DFT results

At the BEEF-vdW level, Sn4Se3S [Cm] shows a formation energy per atom of -0.40 eV atom⁻¹. According to evGW0@PBEsol, HfZrSnS6 [Cm, No. 8] (+2% biaxial strain in the (001) plane) has a calculated energy band gap of 1.48 eV. According to MACE-MPA-0 (machine-learned potential), AgNi4Zn5 [P4/mmm, No. 123] has a polycrystalline shear modulus in the Voigt-Reuss-Hill approximation of 32.71 GPa, an E_Hill of 89.94 GPa, a c11 of 167.8 GPa, a c12 of 80.35 GPa, a c13 of 117.2 GPa and a c33 of 120.1 GPa. At the HSE06 level, V2Co3Ni [Cmmm] (at 10 GPa) shows a V/N of 10.4 Å³ per atom. According to GGA-PBEsol, Li7TaO6 [R3, No. 146] (-2.4% uniaxial strain along [0001]) has a V/N of 9.1 Å³ per atom. According to r²SCAN+D3(BJ)-ATM, FrNa3I4 [Cmmm] (remark: without LO-TO splitting) has an ω_max(Γ) of 155 cm-1. At the r²SCAN level, CuAg7Ge [Imm2, No. 44] shows an average nearest-neighbor distance around Ag (CN = 12) of 2.872 Å. According to r²SCAN+D4, K2Se (dipotassium selenide) [Pnma, No. 62] has a lowest optical phonon frequency at Γ (imaginary shown as negative) of 35.72 cm-1, a mean clamped-ion dielectric constant of 3.413 and a direction-averaged n(0) of 1.847. At the GGA-PBEsol level, BaCdOSe [P63mc, No. 186] (+1.5% biaxial strain in the (0001) plane) shows an energy relative to the unstrained structure of 3.160 meV per atom and a half-trace of the in-plane stress tensor (compression negative) of 1.411 GPa. At the GGA-PBEsol level, K2Na2SnO4 [C2/m] (remark: doubtful) shows an orientationally averaged effective hole mass (harmonic average) of 1.380 mₑ. At the r²SCAN level, KNa2POS3 [Cm, No. 8] (at 1 GPa) shows a calculated energy band gap of 3.58 eV. At the GGA-PBEsol level, LiYPdSi [F-43m, No. 216] shows a conduction-band effective mass of 0.49 mₑ. At the GGA-PBEsol level, ScNbO4 [Pnc2] shows a Debye temperature (elastic) of 544.7 K. According to MACE-MPA-0 (machine-learned potential), CsInS2 [I-4m2, No. 119] has a K_0 of 27 GPa. At the optB88-vdW level, BaAgGaSn2 [I-4m2, No. 119] shows a D(E) averaged from about 0.2 eV below to about 0.2 eV above E_F of 0.309 states/eV per atom. According to r²SCAN, LuNiSiN [P4/nmm, No. 129] has a D(E) averaged from about 0.2 eV below to about 0.2 eV above E_F of 0.326 states/eV per atom, a polycrystalline shear modulus in the Voigt-Reuss-Hill approximation of 84.13 GPa, an E_Hill of 216.6 GPa, a c11 of 220.9 GPa, a c12 of 130.2 GPa and a c13 of 126.3 GPa. At the SevenNet-0 (machine-learned potential) level, MnGaSi [I4/mmm, No. 139] shows a K_0 of 165 GPa. According to r²SCAN, TaN (tantalum(III) nitride) [P63/mmc, No. 194] has a cell parameter a of 2.948 Å, a lattice parameter c of 5.631 Å, a D_calc of 15.28 g/cm³, an average nearest-neighbor distance ⟨d_NN⟩ of 2.209 Å and an average nearest-neighbor distance around Ta (CN = 6) of 2.209 Å. Measurements on it find a = 3.048, c = 4.918 Å (diffraction). Measurements on TaN (phase not stated) find a density of 13.8 g/cm³ (given as specific gravity). According to HLE17, Ca2MgTe3 [P-3m1] has a calculated energy band gap of 2.34 eV. According to GGA-PBEsol, SrMg2InSn [I4mm, No. 107] has a c33 of 88.09 GPa, a c44 of 31.41 GPa, a polarization-averaged intraband plasma energy of 4.067 eV, a Drude ħω_p (ab-plane component) of 4.566 eV, a Drude plasma energy ħω_p along the c axis of 2.816 eV and a product of resistivity and electron mean free path, averaged over directions of 24.82 10⁻¹⁶ Ω m². According to GGA-PBEsol, K2HSeI [P21/m, No. 11] has a conduction-band effective mass of 0.33 mₑ. According to r²SCAN+D3(BJ), W3MoS3Se5 [P3m1, No. 156] (at 4.5 GPa) has a cell parameter a of 3.207 Å, a lattice parameter c of 24.45 Å, a D_calc of 8.678 g/cm³, an average nearest-neighbor distance ⟨d_NN⟩ of 2.452 Å, a shortest center-to-vertex distance in the W coordination polyhedron of 2.400 Å and a maximum distance from W to its first-shell neighbors of 2.511 Å. According to HSE06, TiVGe [P-62m] (remark: doubtful: it includes the strain energy of another functional's geometry) has a formation energy per atom of -0.68 eV atom⁻¹. At the PET-MAD-S 1.6 (machine-learned potential) level, PtPd2Al [P4/mmm, No. 123] shows a V/N of 14.6 Å³ per atom. At the SCAN+rVV10 level, Sn3Te2I2 [C2/m, No. 12] (remark: doubtful: it includes the strain energy of another functional's geometry) shows a formation energy per atom of -0.41 eV atom⁻¹. According to GGA-PBEsol, Sr2Pd2SbAs [C2/m, No. 12] (remark: doubtful) has a D(E) averaged from about 0.4 eV below to about 0.4 eV above E_F of 0.628 states/eV per atom. At the PET-OMat-S (machine-learned potential) level, Mg4MnSe2Te3 [Imm2, No. 44] (remark: not the ground state) shows a lowest optical phonon frequency at Γ (imaginary shown as negative) of 37.07 cm-1. At the HSEsol+SOC level, Ag2SiS3 [P21/c] shows a calculated min. direct gap of 2.629 eV. At the GGA-PBEsol level, Hg5Se2Te3 [R3m] shows a lowest optical phonon frequency at Γ (imaginary shown as negative) of 16.08 cm-1. According to HSE12, CaLaSi2 [Amm2, No. 38] has a D(E) averaged from about 0.2 eV below to about 0.2 eV above E_F of 0.480 states/eV per atom and an average v_F of 3.806 10⁵ m/s. At the PET-MAD-S 1.6 (machine-learned potential) level, Al4PAsSb2 [R3m, No. 160] (+2.4% shear strain between [1-100] and [11-20]) shows a lowest optical phonon frequency at Γ (imaginary shown as negative) of 45.98 cm-1. According to HSE06, MgZnHg2S4 [Cm, No. 8] has a V/N of 23.6 Å³ per atom.